Simulation summary

Within HSE, triclinic GaSbSSe3 (P1) is found to have a calculated band gap of 2.13 eV.
Within GGA-PBEsol, vacancy-ordered double perovskite SnRb2Cl6 (remark: without LO-TO splitting) is found to have a highest zone-center phonon frequency of 300 cm-1. Measurements on it find a highest zone-centre phonon of 318.2 cm⁻¹ (single crystal, 295 K, Raman).
Within HISS, rhombohedral YRb3Cl6 (R-3) (remark: without LO-TO splitting) is found to have a highest zone-center phonon frequency of 266 cm-1.
Within GGA-PBEsol, GaAl2BN4 (I-42m) (remark: without LO-TO splitting) is found to have a highest zone-center phonon frequency of 809 cm-1.